Simulation summary

With HSE, we obtain for RbIrO3 [P63/mmc] a calculated smallest direct gap of 1.36 eV. Calculations on AgZn2InS4 [I-4] with HSE yield a calculated VBM–CBM gap of 2.10 eV. Experimentally, Ag0.5In0.5ZnS2 (alloy) has an optical gap of 1.95 eV (solid solution of ZnS and AgInS2). Calculations on La3Sc5O12 [Pm] with HSE yield a heat of formation of -3.63 eV per atom. Calculations on cuprostibite (Cu2Sb) with r²SCAN yield a heat of formation of 0.03 eV per atom. Measurements on Cu2Sb (P4/nmm) find a formation enthalpy of -12 kJ/mol, or -0.04 eV/atom (thermochemical compilation). With r²SCAN, we obtain for a (100) slab of CsCl-type PdBe a surface energy of 1.86 J m-2. Calculations on BiGaO3 [Cmc21] with r²SCAN yield a G-modulus of 53 GPa and an E-modulus of 135 GPa. Calculations on a (21-30) slab of CaAl3 [P63/mmc] with r²SCAN (remark: perhaps lowered by a distortion) yield a surface energy of 0.79 J m-2. With DD-r2SCANH with spin-orbit coupling, we obtain for InNbO3 [R-3] a DD-r2SCANH minimum direct gap minus fundamental gap of 0.54 eV. Calculations on D019 LaAl3 with r²SCAN yield a cell volume per atom of 22.4 Å³ per atom. With r2SCANh, we obtain for Ag11Hg6InGe6S24 [P1] a net magnetization of 0.00 Bohr magnetons per atom. With r²SCAN, we obtain for Si5O4Se6 [P42/m] a density ρ of 1.51 g/cc, an energy above the lowest-energy combination of other phases of 67 meV/atom and a cohesive energy of the solid of 4.78 eV per atom. With GGA-PBEsol, we obtain for Al2SnSe4 [Cccm] a heat of formation of -0.71 eV per atom.